Calculated properties

According to PBEsol, Fe3Ni2 (C2/m) has a net moment of 1.75 μB/atom. In experiments on Fe0.6Ni0.4 (alloy, Fm-3m), the saturation moment per atom is 1.8 μB (experimental value quoted from Swartzendruber et al.). According to PBE, OsFe<sub>3</sub>B<sub>4</sub> (Pm) (-1% isotropic strain within the (001) plane) has a net moment of 0.54 μB/atom. At the PBEsol level, La<sub>2</sub>Co<sub>3</sub> (Cmce) ([001] axis strained uniaxially by +0.8%) shows a net moment of 0.35 μB/atom. According to PBE, BiFe2SbO6 (Cm) (-2% biaxial strain in the (100) plane) has a net moment of 0.98 μB/atom. According to PBEsol, Cd<sub>4</sub>Mn<sub>2</sub>S<sub>3</sub>Se<sub>3</sub> (P3m1) has a net moment of 0.83 μB/atom. According to LDA, Fe<sub>7</sub>Co<sub>5</sub>Ni<sub>2</sub> (P2/m) (-1% isotropic strain within the (001) plane) has a net moment of 2.10 μB/atom. At the PBE level, VWO5 (Pmm2) (+4.5% biaxial strain in the (001) plane) shows a net moment of 0.10 μB/atom. According to PBE+D3(BJ), VSnSe<sub>4</sub> (P3m1) (-3% equibiaxial strain in (0001), other strain components zero) has a net moment of 0.18 μB/atom. According to HSE06, LuTiSi<sub>2</sub>O<sub>7</sub> (C2/c) has a net moment of 0.09 μB/atom. According to PBE, LiNbO3-type manganese(II) titanate has a net moment of 0.00 μB/atom. According to r²SCAN+rVV10, CoNiCu (C2) (-4.5% isotropic strain within the (010) plane) has a net moment of 0.80 μB/atom. According to r2SCAN, chromium(II,III) fluoride (C2/c) has a net moment of 1.00 μB/atom. According to LDA, ReMn<sub>5</sub>Pt<sub>2</sub> (P4/mmm) has a net moment of 0.34 μB/atom. According to r2SCAN, iron monoantimonide (P6<sub>3</sub>/mmc) has a net moment of 0.99 μB/atom. At the PBE level, Sc<sub>3</sub>NiGe<sub>3</sub> (Pnma) shows a net moment of 0.00 μB/atom. According to PBE, SrBiFeMnO6 (R3) (-1.5% uniaxial strain along [0001]) has a net moment of 0.80 μB/atom. At the PBE level, Fe<sub>3</sub>CoB<sub>4</sub> (Pm) shows a net moment of 0.41 μB/atom. According to r2SCAN, rhombohedral Cr2Se3 (R-3) (+2.4% biaxial strain in the (0001) plane, other dimensions held) has a net moment of 1.20 μB/atom. At the PBE level, Y<sub>4</sub>Fe<sub>2</sub>CoIn<sub>16</sub> (P4/mmm) shows a net moment of 0.00 μB/atom. According to rSCAN, Fe<sub>3</sub>Sn (Fm-3m) has a net moment of 1.89 μB/atom. Measurements on Fe3Sn (P63/mmc) find a net moment of 1.7 μB/atom (at 2 K, by SQUID magnetometry, on a single crystal). At the PBE level, CoMnP (P-62m) (+1.5% uniaxial strain along [1-100]) shows a net moment of 1.01 μB/atom. Experiment gives unstrained CoMnP (Pnma) a saturation moment per atom of 1 μB (approximate). According to LDA, MnCoGe (P6<sub>3</sub>/mmc) (+1% isotropic strain within the (0001) plane) has a net moment of 1.04 μB/atom. As measured, unstrained MnCoGe (Ni2In type, P63/mmc) has a saturation moment per atom of 0.9 μB. According to LDA, nickel (Im-3m) has a net moment of 0.00 μB/atom. Measurements on Ni (bcc, Im-3m) find a saturation moment per atom of 0.52 μB (film under 3.5 nm thick on GaAs(001)). According to r2SCAN, CrZrCN (R3m) (remark: not the ground state) has a net moment of 0.67 μB/atom.